{"formula": "ordered InP0.75Sb0.25", "sg": "No. 160", "xc": "HSE06+D4", "theoretical VBM–CBM gap [eV]": 0.0}
{"formula": "NbTiN2", "sg": "No. 12", "case": "uniaxially strained by -1.6% along [100]", "xc": "LDA", "density of electronic states g(E) within roughly 0.4 eV on either side of the Fermi level [states/eV per atom]": 0.417, "strain-induced change in total energy [meV/atom]": 3.339, "uniaxial tensile stress (negative in compression) [GPa]": -6.701}
{"formula": "ZrMoSe4", "sg": "No. 187", "case": "biaxially strained by +2% in the (0001) plane", "xc": "GFN1-xTB (tight binding)", "remark": "doubtful: it relaxed to a cell whose proportions differ from the given one's by over 8%", "volume [Å3/atom]": 23}
{"formula": "FeLiO2", "sg": "No. 160", "xc": "PBEsol", "remark": "not the ground state; doubtful: it includes the strain energy of another functional's geometry", "ΔEf [eV per atom]": -1.5, "measured": "FeLiO2 (cubic, Fm-3m): formation enthalpy -769 kJ/mol (298 K)"}
{"formula": "rocksalt SiC", "sg": "No. 225", "xc": "r2SCAN", "density of electronic states g(E) within roughly 0.2 eV on either side of the Fermi level [states/eV per atom]": 0.111, "ΔE (vs. Pmma phase) [meV/atom]": 323.6}
{"formula": "TiSiO4", "sg": "No. 65", "xc": "SevenNet-0 (machine-learned potential)", "B0 [GPa]": 240}
{"formula": "Mo2W2S3Te5", "sg": "No. 6", "case": "uniaxially strained by +0.75% along [100]", "xc": "LDA", "hole effective mass (harmonic mean over directions) [m_e]": 1.996}
{"formula": "AlGa5N6", "sg": "No. 8", "xc": "GFN1-xTB (tight binding)", "volume [Å3/atom]": 13}
{"formula": "ZnNa2Te2", "sg": "No. 14", "xc": "SevenNet-l3i5 (machine-learned potential)", "Voigt–Reuss–Hill shear modulus [GPa]": 7.45, "modulus of elasticity (Hill average) [GPa]": 19.83, "Poisson's ratio νH in the Hill approximation": 0.332, "polycrystalline longitudinal elastic wave velocity vl [km s⁻¹]": 2.728, "shear sound speed (polycrystalline) [km s⁻¹]": 1.370, "Debye characteristic temperature from elastic data [K]": 146.1}
{"formula": "Cu5W", "sg": "No. 182", "case": "[1-100], [11-20] shear strain component = +5.4%", "xc": "EAM (force field)", "strain-induced change in total energy [meV/atom]": -18.57, "shear stress [GPa]": -1.668}
{"formula": "TaNbN2", "sg": "P-6", "xc": "PBEsol", "volume [Å3/atom]": 11}
{"formula": "TaVC2", "sg": "R-3m", "xc": "PBEsol", "lowest q = 0 optical phonon frequency ν_opt (minus sign if imaginary) [cm-1]": 130.3}
{"formula": "wurtzite AlAs", "xc": "HSE06@PBE", "theoretical minimum direct band gap [eV]": 2.499, "measured": "AlAs (zincblende, F-43m): smallest direct gap 3.14 eV (300 K, transmission)"}
{"formula": "SnInAg6", "sg": "No. 123", "case": "biaxially strained by +1% in the (001) plane", "xc": "PET-OMat-S (machine-learned potential)", "volume [Å3/atom]": 19}
{"formula": "Sn2VHfS8", "sg": "No. 12", "xc": "PBEsol", "density of electronic states g(E) within roughly 0.4 eV on either side of the Fermi level [states/eV per atom]": 0.374, "degree of spin polarisation around EF [%]": 51.11, "maximum local spin moment [Bohr magnetons]": 0.773}
{"formula": "PtMn3O", "sg": "No. 115", "xc": "PBEsol", "ΔEf [eV per atom]": -0.6}
{"formula": "SnTiSr2O6", "sg": "No. 87", "case": "uniaxially strained by +2% along [001]", "xc": "rigid-ion Morse (force field)", "remark": "doubtful", "strain-induced change in total energy [meV/atom]": 2.880, "uniaxial tensile stress (negative in compression) [GPa]": 3.496}
{"formula": "In2PI", "sg": "No. 160", "case": "at a pressure of 1 GPa", "xc": "PBE+D3", "theoretical VBM–CBM gap [eV]": 0.7}
{"formula": "Ni4CaSi", "sg": "No. 191", "xc": "PBE", "magnetic moment [μB per atom]": 0.0}
{"formula": "α-AlLiO2", "sg": "No. 166", "xc": "MACE-MPA-0 (machine-learned potential)", "volume [Å3/atom]": 8, "measured": "AlLiO2 (P41212): volume 10.52 Å³/atom (diffraction)"}
{"formula": "SnSi4Ge5", "sg": "R3m", "xc": "MACE-MPA-0 (machine-learned potential)", "remark": "without LO-TO splitting", "maximum zone-center phonon frequency (no LO-TO splitting) [cm-1]": 317}
{"formula": "Sn2Ge3C3", "sg": "No. 6", "xc": "PBE", "average nearest-neighbor distance at the 4-coordinate C site [Å]": 2.141}
{"formula": "Ni2BiBr", "sg": "P-4m2", "xc": "PET-OMat-S (machine-learned potential)", "volume [Å3/atom]": 22}
{"formula": "Ag3CuNi2Sn2", "sg": "P-4m2", "case": "+1.6% biaxial strain in the (001) plane, other dimensions held", "xc": "PBEsol", "mean distance to the closest neighbouring atom [Å]": 2.731, "shortest bond length from Sn to its first coordination sphere [Å]": 2.703, "distance from Sn to its farthest first-shell neighbor [Å]": 3.357}
{"formula": "CrMoW2N4", "sg": "No. 156", "xc": "PBE", "remark": "doubtful", "volume [Å3/atom]": 10}
{"formula": "Rb2PbO3", "sg": "Cmcm", "case": "+1.6% uniaxial strain along [100]", "xc": "HSE06@PBE", "theoretical VBM–CBM gap [eV]": 2.8}
{"formula": "GeO2", "sg": "No. 15", "xc": "PBE", "volume [Å3/atom]": 17, "measured": "GeO2 (P42/mnm): volume 9.26 Å³/atom (diffraction)"}
{"formula": "rocksalt TaN", "xc": "PBEsol", "density of electronic states g(E) within roughly 0.4 eV on either side of the Fermi level [states/eV per atom]": 0.401}
{"formula": "Cr2O3", "sg": "R-3c", "case": "-0.5% biaxial strain in the (0001) plane", "xc": "PBEsol+U", "maximum local spin moment [Bohr magnetons]": 2.923, "measured": "unstrained Cr2O3 (R-3c): ordered moment 2.8 μB (for Cr, 4.2 K)"}
{"formula": "CdI2", "case": "sheet", "xc": "PBEsol", "remark": "doubtful", "hole effective mass (harmonic mean over directions) [m_e]": 0.700}
{"formula": "BaY2Zr", "sg": "P-6m2", "case": "+1% uniaxial strain along [1-100]", "xc": "PBEsol", "density of electronic states g(E) within roughly 0.2 eV on either side of the Fermi level [states/eV per atom]": 1.357, "strain-induced change in total energy [meV/atom]": 0.398, "uniaxial tensile stress (negative in compression) [GPa]": 0.463}
{"formula": "VTaSe5", "sg": "No. 6", "case": "at a pressure of 4 GPa", "xc": "PBE", "magnetic moment [μB per atom]": 0.1}